Relaxed structures from a DFT study of B on Ta's site in SrBi2Ta2O9 (Cmc21)

They can include metastable forms and reference structures, such as a clean host or a free molecule. Learned potentials proposed many of the starting structures, and made any amorphous part.

A periodic cell (BBi36O162Sr18Ta35, charge +2), relaxed in r2SCAN:
252
Lattice="12.5713 8.3291 0 12.5713 -8.3291 0 0 0 -16.6749" pbc="T T T"
Sr 12.67 -6.958 -16.661
Bi 5.116 1.522 -16.515
Bi 20.062 1.536 -16.367
Bi 7.551 -1.225 -16.284
Bi 17.563 -1.174 -16.283
Bi 7.514 4.341 -16.281
Bi 17.601 4.337 -16.304
O 10.536 -2.768 -15.474
O 14.783 -2.636 -15.526
O 23.036 0.038 -15.484
O 10.432 2.791 -15.5
O 14.672 2.843 -15.509
O 10.904 -5.587 -15.374
O 10.877 0.013 -15.414
O 14.258 0.073 -15.401
O 10.764 5.536 -15.418
O 14.244 5.565 -15.39
O 2.064 0.004 -15.288
O 14.309 -5.395 -15.175
O 6.314 -2.718 -15.093
O 18.815 -2.693 -15.074
O 6.265 0.102 -15.135
O 18.878 0.091 -15.105
O 6.237 2.814 -15.125
O 18.845 2.858 -15.113
O 8.625 -1.074 -14.153
O 12.781 -7.451 -14.054
O 12.607 -1.609 -14.076
O 16.54 -0.936 -14.129
B 1.512 0.407 -14.057
O 12.527 3.928 -14.069
O 8.55 4.46 -14.103
O 16.513 4.537 -14.099
O 15.049 -5.848 -13.995
Sr 12.503 -4.094 -14.012
Ta 10.476 -1.381 -14.012
Ta 14.685 -1.344 -14.009
Sr 12.557 1.393 -13.983
Ta 22.955 1.366 -14.004
O 21.16 1.691 -14.018
Ta 10.396 4.107 -14.003
Ta 14.671 4.149 -14.007
Sr 12.397 6.703 -13.977
Bi 7.499 1.243 -13.553
Bi 7.502 -4.305 -13.542
Bi 17.655 -4.21 -13.53
Bi 5.003 -1.579 -13.519
Bi 20.11 -1.518 -13.501
Bi 17.601 1.231 -13.512
O 2.049 -0.101 -12.876
O 14.252 -5.473 -12.838
O 10.505 -2.864 -12.722
O 14.765 -2.782 -12.716
O 23.038 -0.115 -12.738
O 10.424 2.642 -12.734
O 14.672 2.693 -12.726
O 10.929 -5.655 -12.648
O 10.856 -0.078 -12.613
O 14.278 -0.025 -12.617
O 10.765 5.435 -12.595
O 14.242 5.472 -12.625
O 6.258 -0.095 -12.351
O 6.252 2.663 -12.394
O 6.293 -2.873 -12.335
O 18.833 -2.843 -12.327
O 18.881 -0.075 -12.326
O 18.841 2.712 -12.308
O 16.537 -4.57 -11.387
O 12.66 -3.971 -11.365
O 3.928 -1.752 -11.407
Sr 12.665 -6.974 -11.336
O 8.667 -4.562 -11.32
O 21.158 -1.741 -11.303
O 8.608 0.984 -11.289
O 16.528 1.019 -11.315
O 12.563 1.617 -11.286
Ta 14.646 6.926 -11.289
O 12.549 7.141 -11.326
Ta 10.501 -4.21 -11.242
Ta 14.717 -4.108 -11.22
Sr 12.581 -1.4 -11.216
Ta 10.454 1.353 -11.21
Ta 14.67 1.372 -11.219
Sr 12.553 4.136 -11.21
Ta 10.451 6.918 -11.211
Bi 7.539 -1.193 -10.757
Bi 17.592 -1.173 -10.702
Bi 5.028 1.574 -10.725
Bi 20.131 1.58 -10.743
Bi 17.612 4.323 -10.739
Bi 7.568 4.364 -10.691
O 2.111 0.078 -10.013
O 10.946 -5.53 -9.87
O 14.313 -5.526 -9.917
O 10.547 -2.753 -9.946
O 14.749 -2.699 -9.942
O 23.035 0.059 -9.946
O 10.453 2.835 -9.945
O 14.676 2.855 -9.944
O 14.296 5.619 -9.87
O 10.889 0.019 -9.838
O 14.279 0.043 -9.836
O 10.862 5.594 -9.835
O 6.295 -2.677 -9.554
O 6.312 2.875 -9.553
O 18.845 -2.668 -9.534
O 6.275 0.093 -9.541
O 18.89 0.115 -9.531
O 18.86 2.882 -9.542
O 8.645 -1.053 -8.56
O 3.962 1.761 -8.574
O 21.235 1.811 -8.571
O 8.62 4.54 -8.572
O 12.601 -7.19 -8.526
Ta 10.508 -6.926 -8.467
O 12.617 -1.645 -8.515
Ta 10.489 -1.397 -8.452
O 16.537 -0.973 -8.548
Ta 2.106 1.392 -8.479
O 12.567 3.938 -8.526
Ta 14.678 4.2 -8.465
O 16.528 4.55 -8.537
Sr 12.602 -4.166 -8.443
Ta 14.682 -1.353 -8.417
Sr 12.576 1.404 -8.439
Ta 10.48 4.171 -8.44
Sr 12.574 6.946 -8.439
Bi 7.565 -4.336 -7.966
Bi 5.037 -1.569 -7.971
Bi 20.115 -1.544 -7.958
Bi 7.55 1.209 -7.966
Bi 17.615 1.234 -7.956
Bi 17.607 -4.343 -7.948
O 10.503 -2.854 -7.154
O 14.729 -2.84 -7.154
O 2.141 -0.065 -7.173
O 23.042 -0.065 -7.173
O 10.462 2.696 -7.165
O 14.688 2.723 -7.17
O 10.911 -5.602 -7.068
O 14.302 -5.594 -7.091
O 10.894 -0.061 -7.068
O 14.285 -0.035 -7.053
O 10.862 5.502 -7.058
O 14.27 5.514 -7.07
O 6.311 -2.866 -6.759
O 18.849 -2.863 -6.765
O 6.292 -0.107 -6.766
O 18.885 -0.08 -6.762
O 6.313 2.667 -6.777
O 18.872 2.689 -6.762
O 8.649 -4.559 -5.767
O 16.546 -4.579 -5.767
O 3.952 -1.793 -5.761
O 21.199 -1.762 -5.754
O 8.639 0.985 -5.764
O 16.527 1.019 -5.763
Ta 10.497 -4.199 -5.668
Ta 14.695 -4.189 -5.667
O 12.613 -3.939 -5.722
Sr 12.583 -1.411 -5.659
Ta 10.486 1.358 -5.671
Ta 14.683 1.417 -5.677
O 12.585 1.63 -5.733
Sr 12.575 4.164 -5.652
Ta 10.479 6.94 -5.668
Ta 14.678 6.931 -5.666
O 12.583 7.188 -5.744
Sr 12.601 -6.951 -5.647
Bi 7.545 -1.235 -5.213
Bi 17.613 -1.198 -5.193
Bi 5.047 1.553 -5.183
Bi 20.133 1.57 -5.18
Bi 17.6 4.344 -5.201
Bi 7.561 4.357 -5.196
O 10.476 -2.73 -4.372
O 14.738 -2.715 -4.381
O 23.046 0.076 -4.38
O 10.48 2.833 -4.384
O 14.698 2.857 -4.375
O 10.906 -5.511 -4.273
O 14.317 -5.516 -4.26
O 2.133 0.038 -4.337
O 10.884 0.024 -4.278
O 14.28 0.055 -4.289
O 10.886 5.601 -4.286
O 14.265 5.598 -4.283
O 6.301 -2.692 -3.988
O 18.836 -2.698 -3.988
O 6.298 0.067 -3.992
O 18.879 0.101 -3.986
O 6.321 2.867 -4.001
O 18.858 2.877 -3.984
O 12.609 -1.656 -2.975
O 16.537 -0.973 -2.986
O 3.975 1.736 -2.957
O 21.227 1.808 -2.966
O 8.627 4.557 -3.005
O 16.522 4.584 -2.984
O 12.598 -7.181 -2.946
Ta 10.499 -6.932 -2.874
Sr 12.608 -4.177 -2.863
Ta 10.501 -1.401 -2.889
Ta 14.681 -1.336 -2.931
O 8.648 -1.035 -2.933
Ta 2.121 1.396 -2.852
Sr 12.574 1.412 -2.88
O 12.585 3.941 -2.934
Ta 10.471 4.179 -2.9
Ta 14.669 4.197 -2.875
Sr 12.579 6.953 -2.856
Bi 17.64 -4.314 -2.473
Bi 7.533 -4.329 -2.434
Bi 5.013 -1.593 -2.428
Bi 20.122 -1.568 -2.39
Bi 7.598 1.162 -2.447
Bi 17.597 1.209 -2.429
O 10.575 -2.872 -1.567
O 14.73 -2.837 -1.606
O 23.02 -0.085 -1.61
O 10.455 2.7 -1.614
O 14.699 2.712 -1.612
O 10.937 -5.62 -1.472
O 10.918 -0.066 -1.514
O 14.271 -0.055 -1.507
O 2.099 -0.02 -1.487
O 10.864 5.503 -1.507
O 14.297 5.532 -1.472
O 14.324 -5.606 -1.441
O 6.326 2.667 -1.253
O 6.284 -2.861 -1.214
O 18.842 -2.879 -1.226
O 18.885 -0.058 -1.198
O 6.252 -0.048 -1.212
O 18.845 2.697 -1.211
O 8.637 0.954 -0.255
O 16.561 -4.572 -0.187
O 8.658 -4.544 -0.187
O 21.166 -1.767 -0.222
O 3.94 -1.744 -0.154
O 16.52 0.988 -0.205
O 12.57 1.633 -0.193
Ta 10.489 -4.223 -0.101
Ta 14.751 -4.089 -0.148
O 12.684 -4.014 -0.057
Sr 12.582 -1.421 -0.091
Ta 10.482 1.349 -0.134
Ta 14.666 1.373 -0.118
Sr 12.549 4.144 -0.093
Ta 10.455 6.914 -0.118
O 12.551 7.152 -0.134
Ta 14.663 6.919 -0.049

A periodic cell (BBi16O72Sr8Ta15, charge +2), relaxed in r2SCAN with forces of up to 0.43 eV/Å left:
112
Lattice="0 0 -11.1166 0 11.1055 -5.5583 12.5713 -2.7764 0" pbc="T T T"
O 10.46 8.385 -15.514
O 1.722 8.398 -15.399
O 6.306 8.461 -15.114
O 8.659 4.531 -14.178
O 0.048 6.726 -14.061
O 3.97 7.326 -14.113
Ta 10.516 4.194 -14.046
Ta 2.103 7.003 -13.977
Sr 0.04 9.82 -14.029
Bi 5.034 4.048 -13.562
Bi 7.548 6.798 -13.531
Bi 5.018 9.552 -13.545
O 10.625 8.297 -12.76
O 10.512 2.745 -12.732
O 10.91 5.528 -12.668
O 1.756 8.416 -12.664
O 1.665 2.755 -12.625
O 2.104 5.56 -12.62
O 6.311 2.703 -12.368
O 6.293 5.475 -12.34
O 6.298 8.26 -12.35
Sr 12.37 -1.389 -11.475
O 3.955 3.79 -11.424
O 8.661 6.56 -11.368
O 8.581 1.088 -11.319
Ta 10.426 1.407 -11.257
Ta 10.51 6.924 -11.273
O 3.971 9.381 -11.322
O 0.059 9.957 -11.278
Ta 2.106 4.126 -11.236
O 0.021 4.34 -11.235
Sr 0.018 6.91 -11.229
Ta 2.117 9.696 -11.143
Bi 5.07 1.57 -10.963
Bi 7.5 -1.174 -10.788
Bi 5.018 7.142 -10.756
Bi 7.528 4.351 -10.744
O 10.482 2.873 -9.972
O 10.447 8.395 -9.978
O 10.793 0.034 -9.894
O 2.03 0.185 -9.897
O 1.836 2.6 -9.869
O 10.919 5.604 -9.878
O 2.137 5.488 -9.836
O 1.747 8.337 -9.849
O 6.23 0.135 -9.586
O 6.206 2.863 -9.565
O 6.303 8.432 -9.574
O 6.251 5.641 -9.531
B 1.415 1.343 -9.419
O 0.16 1.238 -8.827
O 8.642 4.562 -8.565
O 3.97 7.325 -8.571
Ta 10.404 -1.351 -8.51
O 8.59 -1.067 -8.51
Sr 0.1 4.072 -8.485
Ta 10.489 4.187 -8.48
O 0.061 6.691 -8.497
Ta 2.115 6.919 -8.406
Sr 0.022 9.734 -8.438
Bi 7.474 1.292 -8.029
Bi 5.055 4.157 -7.983
Bi 7.564 6.826 -7.975
Bi 5.032 9.551 -8.019
O 10.501 2.723 -7.191
O 10.454 8.303 -7.178
O 10.925 -0.053 -7.134
O 2.759 1.422 -7.057
O 2.211 5.481 -7.108
O 10.898 5.526 -7.099
O 2.026 0.196 -7.009
O 1.766 8.309 -7.047
O 1.79 2.553 -6.929
O 6.24 -0.04 -6.808
O 6.236 2.702 -6.842
O 6.263 5.511 -6.806
O 6.318 8.302 -6.778
O 8.649 1.036 -5.8
O 0.109 4.328 -5.845
O 8.627 6.554 -5.812
O 0.003 9.973 -5.758
Ta 10.486 1.371 -5.741
O 3.992 3.787 -5.728
Sr 0.023 6.927 -5.68
Ta 10.483 6.926 -5.703
O 3.954 9.422 -5.708
Ta 2.101 9.753 -5.659
Sr 12.569 -1.408 -5.644
Ta 2.149 4.176 -5.594
Bi 7.516 -1.184 -5.244
Bi 5.029 1.617 -5.188
Bi 7.575 4.38 -5.172
Bi 5.018 7.172 -5.172
O 10.586 2.815 -4.412
O 2.152 0.044 -4.301
O 10.881 0.035 -4.348
O 2.134 5.607 -4.311
O 10.905 5.596 -4.324
O 1.731 2.834 -4.231
O 6.266 0.092 -3.995
O 6.344 2.884 -3.987
O 6.286 5.684 -4.015
O 12.553 -1.612 -2.957
Ta 10.429 -1.36 -2.97
O 8.582 -1.001 -3.036
Ta 2.13 1.431 -2.873
Sr 12.548 1.411 -2.89
O 3.977 1.801 -2.914
Bi 7.553 1.235 -2.495
O 2.106 -0.021 -1.56
O 10.779 0.021 -1.586
O 6.236 -0.009 -1.229

A periodic cell (BBi16O72Sr8Ta15, charge +2), relaxed in r2SCAN with forces of up to 0.30 eV/Å left:
112
Lattice="0 0 -11.1166 0 11.1055 -5.5583 12.5713 -2.7764 0" pbc="T T T"
O 10.581 8.407 -15.451
O 1.742 8.271 -15.434
O 6.376 8.374 -15.129
O 8.655 4.532 -14.138
O 0.029 6.675 -14.08
O 3.981 7.243 -14.129
Ta 10.526 4.208 -14.016
Ta 2.113 6.92 -14.01
Sr 0.03 9.812 -14.034
Bi 5.007 4.032 -13.546
Bi 7.569 6.763 -13.534
Bi 5.095 9.498 -13.53
O 10.519 2.758 -12.696
O 2.108 5.431 -12.686
O 10.585 8.328 -12.718
O 1.703 2.709 -12.593
O 10.921 5.551 -12.649
O 1.752 8.214 -12.616
O 6.297 2.691 -12.362
O 6.284 5.467 -12.309
O 6.369 8.214 -12.3
O 8.6 1.08 -11.367
O 3.984 9.384 -11.409
Ta 10.442 1.404 -11.256
O 3.939 3.745 -11.342
O 8.672 6.569 -11.333
Ta 10.503 6.956 -11.253
O 0.1 9.997 -11.333
Sr 0.001 1.415 -11.191
Ta 2.096 4.125 -11.208
O 0.019 4.356 -11.21
Sr 0.014 6.913 -11.234
Ta 2.126 9.651 -11.211
Bi 5.087 1.555 -10.939
Bi 7.509 -1.22 -10.786
Bi 5.068 7.111 -10.777
Bi 7.53 4.336 -10.737
O 10.773 0.053 -9.855
O 10.491 2.855 -9.91
O 2.149 5.61 -9.928
O 10.925 5.625 -9.872
O 1.759 8.355 -9.86
O 10.507 8.396 -9.932
O 2.089 -0.117 -9.68
O 1.727 2.792 -9.675
O 6.249 0.11 -9.581
O 6.229 2.846 -9.556
O 6.318 8.428 -9.556
O 6.277 5.656 -9.53
O 8.631 4.603 -8.566
Ta 10.384 -1.315 -8.458
O 8.559 -1.092 -8.517
O 2.903 0.001 -8.487
O 0.109 1.428 -8.528
Sr 12.369 1.587 -8.46
B 1.257 2.215 -8.48
Ta 10.471 4.251 -8.456
O 0.032 6.783 -8.51
Ta 2.14 6.915 -8.462
O 3.984 7.328 -8.515
Sr 0.029 9.739 -8.441
Bi 7.478 1.274 -8.006
Bi 7.566 6.833 -7.971
Bi 5.04 9.532 -8.006
Bi 5.049 4.14 -7.937
O 2.02 -0.163 -7.33
O 1.667 2.743 -7.267
O 10.79 0.012 -7.09
O 10.475 2.789 -7.14
O 2.123 5.512 -7.15
O 10.905 5.576 -7.072
O 1.746 8.296 -7.067
O 10.507 8.306 -7.134
O 6.262 -0.065 -6.791
O 6.235 2.686 -6.828
O 6.292 5.495 -6.786
O 6.335 8.298 -6.774
O 3.928 3.756 -5.83
O 0.005 4.372 -5.786
O 8.588 1.077 -5.719
Sr 0.008 1.407 -5.733
Ta 10.434 1.401 -5.661
Ta 2.065 4.12 -5.713
O 8.652 6.613 -5.742
Sr 0.006 6.91 -5.667
Ta 10.495 6.961 -5.662
O 3.998 9.345 -5.699
Ta 2.134 9.619 -5.704
O 0.091 10.005 -5.684
Bi 7.536 -1.177 -5.216
Bi 4.994 1.602 -5.168
Bi 5.037 7.128 -5.168
Bi 7.584 4.343 -5.133
O 2.185 0.029 -4.371
O 1.715 2.749 -4.355
O 10.496 2.847 -4.37
O 2.111 5.507 -4.372
O 10.877 0.049 -4.306
O 10.915 5.602 -4.306
O 6.253 0.088 -3.985
O 6.301 2.884 -3.999
O 6.284 5.631 -3.979
O 8.636 -0.995 -2.974
O 3.952 1.831 -2.981
Ta 10.488 -1.355 -2.901
O 0.039 1.157 -2.95
Ta 2.103 1.388 -2.889
Sr 0.032 4.158 -2.895
Bi 7.565 1.22 -2.47
O 2.188 -0.037 -1.527
O 10.882 -0.007 -1.517
O 6.242 -0.02 -1.219

A periodic cell (BBi16O72Sr8Ta15, charge +1, atomic moments summing to 0.9 μB), relaxed in r2SCAN with forces of up to 0.49 eV/Å left:
112
Lattice="0 0 -11.1166 0 11.1055 -5.5583 12.5713 -2.7764 0" pbc="T T T"
O 10.654 8.361 -15.458
O 6.348 8.406 -15.124
O 3.978 7.331 -14.176
O 8.677 4.52 -14.119
O 0.053 6.65 -14.07
Ta 2.109 6.988 -14.118
Sr 0.106 9.812 -14.06
Ta 10.541 4.175 -14.001
Bi 5.085 4.018 -13.595
Bi 7.575 6.774 -13.521
Bi 5.038 9.534 -13.55
O 2.203 5.45 -12.812
O 10.578 2.681 -12.705
O 10.479 8.248 -12.715
O 1.747 8.327 -12.717
O 1.762 2.657 -12.555
O 10.92 5.5 -12.632
O 6.335 2.667 -12.38
O 6.294 5.463 -12.332
O 6.323 8.245 -12.349
Ta 2.189 4.232 -11.36
O 3.954 9.406 -11.426
O 8.673 0.999 -11.325
O 4.004 3.731 -11.346
O 8.648 6.505 -11.32
Ta 2.101 9.782 -11.309
O 0.019 9.943 -11.298
Ta 10.505 1.34 -11.225
O 0.137 4.318 -11.204
Sr 0.052 6.935 -11.233
Ta 10.501 6.913 -11.236
Sr 0.109 1.345 -11.124
Bi 5.11 1.545 -10.953
Bi 7.556 -1.222 -10.775
Bi 7.561 4.352 -10.735
Bi 5.052 7.13 -10.745
O 2.008 -0.07 -10.052
O 2.23 5.63 -10.024
O 10.508 2.792 -9.939
O 10.902 5.564 -9.867
O 1.785 8.393 -9.916
O 10.479 8.368 -9.922
O 10.922 -0.006 -9.826
O 1.801 2.828 -9.701
O 6.287 0.106 -9.591
O 6.237 2.826 -9.553
O 6.339 8.424 -9.577
O 6.281 5.638 -9.527
O 2.513 1.874 -9.01
O 8.64 -1.085 -8.566
O 8.644 4.509 -8.587
O 0.045 6.673 -8.589
Ta 10.501 4.157 -8.471
Ta 2.128 6.94 -8.496
O 4 7.313 -8.545
Sr 0.049 9.694 -8.467
Ta 10.462 -1.375 -8.429
Sr 0.004 4.134 -8.398
O 0.154 1.227 -8.32
Bi 7.514 1.267 -8.02
Bi 5.094 4.13 -7.966
Bi 5.047 9.501 -7.989
Bi 7.63 6.795 -7.945
B 1.504 1.361 -7.792
O 2.126 5.39 -7.259
O 2.011 0.144 -7.187
O 10.509 2.695 -7.169
O 10.4 8.244 -7.15
O 10.875 5.475 -7.087
O 1.711 8.207 -7.117
O 10.825 -0.064 -7.039
O 1.644 2.562 -6.96
O 6.285 -0.081 -6.813
O 6.261 2.668 -6.837
O 6.336 5.459 -6.792
O 6.369 8.248 -6.791
O 0.004 9.912 -5.87
O 3.963 3.76 -5.796
O 8.673 6.536 -5.757
O 4.016 9.275 -5.79
O 8.604 1.049 -5.742
Ta 10.456 1.374 -5.658
Ta 2.1 4.091 -5.715
O 0.009 4.367 -5.736
Sr 0.016 6.89 -5.707
Ta 10.554 6.909 -5.671
Ta 2.154 9.695 -5.733
Sr 12.498 -1.406 -5.533
Bi 7.553 -1.191 -5.237
Bi 5.034 1.581 -5.189
Bi 5.052 7.132 -5.19
Bi 7.638 4.357 -5.147
O 2.146 5.591 -4.451
O 2.131 0.098 -4.428
O 10.486 2.835 -4.378
O 1.685 8.298 -4.379
O 10.849 0.044 -4.26
O 10.943 5.564 -4.293
O 1.727 2.835 -4.234
O 6.297 0.093 -4.012
O 6.347 2.863 -4.011
O 6.318 5.627 -3.984
O 8.633 -0.999 -2.962
O 3.991 1.773 -2.992
Ta 10.481 -1.395 -2.854
O 0.019 1.127 -2.933
Ta 2.14 1.389 -2.902
Sr 0.017 4.139 -2.89
Bi 7.59 1.179 -2.485
O 2.203 -0.16 -1.717
O 10.931 -0.077 -1.478
O 6.282 -0.055 -1.227

A periodic cell (BBi16O72Sr8Ta15, charge +3, atomic moments summing to 0.9 μB), relaxed in r2SCAN with forces of up to 0.42 eV/Å left:
112
Lattice="0 0 -11.1166 0 11.1055 -5.5583 12.5713 -2.7764 0" pbc="T T T"
O 10.649 8.337 -15.381
O 1.727 8.455 -15.396
O 6.341 8.424 -15.111
O 8.657 4.505 -14.122
O 0.052 6.703 -14.074
Ta 2.099 7.019 -14.088
O 3.969 7.33 -14.146
Ta 10.511 4.173 -13.986
Sr 12.565 7.002 -13.988
Bi 5.097 4.055 -13.617
Bi 5.03 9.544 -13.557
Bi 7.555 6.801 -13.531
O 2.175 5.499 -12.772
O 1.719 8.32 -12.662
O 1.714 2.732 -12.646
O 10.609 2.744 -12.615
O 10.883 5.533 -12.625
O 10.436 8.294 -12.635
O 6.389 2.719 -12.423
O 6.286 5.49 -12.327
O 6.312 8.27 -12.342
O 3.997 3.712 -11.402
Ta 2.172 4.204 -11.406
O 3.934 9.381 -11.387
Sr 12.514 -1.393 -11.296
O 8.637 1.058 -11.252
O 8.618 6.51 -11.271
O 12.562 7.175 -11.252
Ta 10.459 1.359 -11.183
Sr 12.565 4.13 -11.228
Ta 10.469 6.913 -11.206
Ta 2.08 9.723 -11.246
O 0.154 4.285 -11.123
Bi 5.184 1.583 -11.026
Bi 7.528 -1.207 -10.791
Bi 5.04 7.148 -10.766
Bi 7.57 4.399 -10.747
O 1.985 0.317 -10.027
O 2.254 5.547 -9.967
O 1.886 2.567 -9.92
O 10.53 2.784 -9.852
O 1.746 8.342 -9.885
O 10.899 -0.032 -9.817
O 10.901 5.549 -9.848
O 10.452 8.339 -9.842
O 2.697 1.429 -9.719
O 6.257 0.125 -9.607
O 6.238 2.846 -9.56
O 6.323 8.435 -9.574
O 6.27 5.653 -9.513
O 8.586 -1.1 -8.554
O 8.648 4.541 -8.545
O 0.074 6.673 -8.509
Ta 2.126 6.858 -8.536
O 3.97 7.334 -8.538
Sr 0.004 9.725 -8.483
Ta 10.393 -1.375 -8.414
Sr 0.05 4.067 -8.416
Ta 10.488 4.175 -8.438
O 0.157 1.199 -8.193
Bi 7.47 1.306 -8.056
Bi 5.092 4.169 -7.981
Bi 7.58 6.839 -7.98
Bi 5.066 9.55 -8.037
B 1.383 1.282 -7.522
O 2.144 5.387 -7.226
O 1.999 0.11 -7.114
O 10.495 2.77 -7.075
O 10.923 5.547 -7.067
O 1.759 8.236 -7.08
O 10.787 -0.032 -7.048
O 1.761 2.525 -7.026
O 10.462 8.325 -7.046
O 6.261 -0.054 -6.829
O 6.253 2.708 -6.847
O 6.311 5.507 -6.787
O 6.336 8.294 -6.785
Ta 2.113 9.596 -5.839
O 8.572 1.074 -5.708
Ta 10.417 1.379 -5.663
O 3.968 3.79 -5.735
Ta 2.106 4.113 -5.688
Sr 12.558 4.084 -5.683
O 0.019 4.317 -5.748
O 8.663 6.581 -5.722
O 3.977 9.365 -5.704
O 0.083 9.971 -5.727
Ta 10.515 6.911 -5.642
Sr 12.397 -1.389 -5.448
Bi 7.528 -1.165 -5.278
Bi 5.015 1.621 -5.218
Bi 7.62 4.369 -5.17
Bi 5.054 7.152 -5.186
O 2.112 5.626 -4.44
O 2.095 0.028 -4.332
O 10.788 0.031 -4.251
O 1.709 2.808 -4.27
O 10.521 2.787 -4.305
O 10.919 5.55 -4.288
O 6.271 0.099 -4.02
O 6.352 2.865 -4.028
O 6.313 5.65 -3.989
O 3.98 1.788 -2.999
O 12.56 -1.62 -2.898
O 8.573 -1.03 -2.928
Ta 2.138 1.41 -2.919
Sr 12.537 1.387 -2.92
Ta 10.415 -1.375 -2.84
Bi 7.586 1.213 -2.557
O 2.187 -0.051 -1.579
O 10.852 0.002 -1.492
O 6.294 -0.014 -1.259

A periodic cell (BBi16O72Sr8Ta15, charge +3, net moment 1 μB), relaxed in HSE06 with forces of up to 0.12 eV/Å left:
112
Lattice="0 0 -11.1166 0 11.1055 -5.5583 12.5713 -2.7764 0" pbc="T T T"
O 10.512 8.364 -15.506
O 1.712 8.42 -15.403
O 6.266 8.487 -15.103
O 8.687 4.499 -14.195
Ta 10.527 4.181 -14.051
O 0.053 6.741 -14.068
Sr 12.56 7.019 -14.061
O 3.938 7.309 -14.126
Ta 2.08 7.032 -13.963
Bi 5.03 4.061 -13.48
Bi 7.52 6.807 -13.462
Bi 5.01 9.535 -13.447
O 10.64 8.31 -12.757
O 1.68 2.736 -12.651
O 10.548 2.759 -12.717
O 10.913 5.537 -12.686
O 1.757 8.439 -12.68
O 2.08 5.557 -12.649
O 6.265 2.661 -12.362
O 6.324 5.434 -12.337
O 6.268 8.222 -12.331
Sr 12.357 -1.395 -11.498
O 3.923 3.799 -11.431
O 8.691 6.614 -11.364
O 0.123 10.016 -11.377
O 8.61 1.107 -11.335
Ta 10.435 1.393 -11.262
Ta 2.083 4.133 -11.253
O 0.027 4.318 -11.274
Ta 10.512 6.924 -11.287
O 3.926 9.356 -11.338
Sr 12.558 4.09 -11.244
Ta 2.075 9.635 -11.085
Bi 5.085 1.571 -10.912
Bi 7.468 -1.185 -10.719
Bi 7.508 4.341 -10.661
Bi 4.998 7.137 -10.665
O 1.988 0.204 -9.981
O 10.543 2.833 -9.955
O 10.521 8.375 -9.975
O 10.811 0.007 -9.918
O 1.795 2.6 -9.891
O 2.102 5.494 -9.868
O 10.962 5.595 -9.914
O 1.704 8.339 -9.837
O 6.26 0.172 -9.577
O 6.188 2.899 -9.565
O 6.26 8.46 -9.562
B 1.377 1.346 -9.472
O 6.274 5.671 -9.515
O 0.197 1.221 -8.798
O 8.679 4.529 -8.602
O 3.918 7.326 -8.596
Ta 10.408 -1.359 -8.517
O 8.612 -1.103 -8.532
Sr 0.053 4.094 -8.508
Ta 10.506 4.184 -8.49
O 0.07 6.686 -8.504
Ta 2.087 6.876 -8.38
Sr 12.547 6.972 -8.419
Bi 7.445 1.278 -7.962
Bi 5.066 4.154 -7.893
Bi 7.543 6.841 -7.907
Bi 5.004 9.546 -7.925
O 10.918 -0.04 -7.157
O 2.376 0.353 -7.185
O 10.548 2.748 -7.176
O 10.472 8.314 -7.18
O 2.839 1.557 -7.109
O 2.205 5.431 -7.149
O 10.889 5.535 -7.123
O 1.863 2.482 -6.953
O 1.742 8.269 -7.044
O 6.263 -0.09 -6.795
O 6.194 2.66 -6.841
O 6.288 5.492 -6.795
O 6.285 8.28 -6.77
O 0.143 4.298 -5.876
O 8.672 1.073 -5.802
O 8.642 6.577 -5.811
O 12.567 7.184 -5.795
O 3.912 9.43 -5.76
Ta 10.485 1.371 -5.747
O 3.964 3.82 -5.728
Sr 12.56 4.152 -5.681
Ta 10.484 6.925 -5.709
Ta 2.069 9.738 -5.686
Sr 12.529 -1.39 -5.634
Ta 2.138 4.228 -5.543
Bi 7.488 -1.198 -5.175
Bi 5.044 1.631 -5.077
Bi 7.578 4.396 -5.095
Bi 5.013 7.167 -5.088
O 10.881 0.027 -4.367
O 2.131 0.1 -4.425
O 10.633 2.795 -4.402
O 1.725 2.84 -4.265
O 10.899 5.581 -4.348
O 2.118 5.653 -4.341
O 6.291 0.129 -3.983
O 6.331 2.914 -3.967
O 6.31 5.716 -4.001
O 12.564 -1.603 -2.97
Ta 10.434 -1.364 -2.978
O 8.603 -1.027 -3.049
O 3.942 1.778 -2.959
Ta 2.103 1.418 -2.888
Sr 12.532 1.404 -2.887
Bi 7.538 1.227 -2.432
O 2.086 -0.079 -1.652
O 10.784 0.02 -1.607
O 6.24 -0.03 -1.207
